Simulation summary

Cd4S2SeTe (P4mm) by LDA (remark: doubtful: it relaxed to a cell whose proportions differ from the given one's by over 8%) -> cell volume per atom 22.0 Å³/atom
Pb2MgMoO6 (C2/m) by MACE-MPA-0 (machine-learned potential) -> arithmetic mean of the Voigt and Reuss shear moduli 54.04 GPa, modulus of elasticity (Hill average) 142.3 GPa, ΔE relative to I4/m -2.01 meV per atom, Hill-averaged Poisson ratio 0.317, longitudinal acoustic velocity (polycrystalline average) 5.022 km/s, v_t (polycrystal) 2.600 km/s
Mg2SSe (Cm) by r²SCAN -> cell volume per atom 24.3 Å³/atom
fcc platinum by GGA-PBE -> second-order elastic constant C44 76.37 GPa, Hill-averaged Poisson ratio 0.383, longitudinal acoustic velocity (polycrystalline average) 4.024 km/s, v_t (polycrystal) 1.751 km/s, Debye temperature from elastic constants 235.2 K; vs experiment: C44 73.4 GPa (single crystal, 300 K, inelastic X-ray scattering), Poisson's ratio 0.397, longitudinal speed of sound 4.075 km/s (298 K), transverse speed of sound 1681 m/s (polycrystal, 293 K), Debye temperature 240 K (low-temperature value)
Ge2VSbTe5 (P3m1) by revPBE -> average DOS within approximately ±0.2 eV of the Fermi level 0.435 states/eV per atom, spin polarisation near the Fermi level 89.34 %, maximum local spin moment 2.163 Bohr magnetons
Mn4NbTa (F-43m) by r²SCAN (remark: doubtful) -> net spin moment 0.89 μB per atom
ZrSiO4 (P-6m2) by GGA-PBEsol -> minimum optical phonon frequency ω_min at the Γ point (imaginary modes negative) 17.29 cm-1, relative permittivity ε_r (electronic contribution, averaged over directions) 2.324, n_avg (long-wavelength limit, mean over directions) 1.524, birefringence n_∥ − n_⊥ relative to the optic axis 0.007; vs experiment: ZrSiO4 (phase not stated): electronic permittivity 3.8 (refractive index squared); ZrSiO4 (zircon, I41/amd): refractive index 1.925 (at 589 nm), size of the birefringence 0.06 (single crystal, high zircon (non-metamict))
Ga2SeS (P63mc) by HSE06@PBE -> computed bandgap energy 1.95 eV
Si2CGe (P-4m2) by LAK -> E_form 0.33 eV atom⁻¹
VLaLiAs2 (Pmmm), +1.2% biaxial strain in the (100) plane by rSCAN -> average DOS within approximately ±0.2 eV of the Fermi level 0.504 states/eV per atom, spin polarisation near the Fermi level 20.39 %, maximum local spin moment 2.215 Bohr magnetons
LaYSiGeO7 (P1), +3.6% biaxial strain in the (010) plane by MACE-MPA-0 (machine-learned potential) -> cell volume per atom 15.2 Å³/atom
SnGeSi2O8 (C2), +3.6% biaxial strain in the (001) plane, other dimensions held by MACE-MPA-0 (machine-learned potential) -> total energy per atom referenced to zero strain 7.027 meV per atom, mean in-plane stress (negative in compression) 1.791 GPa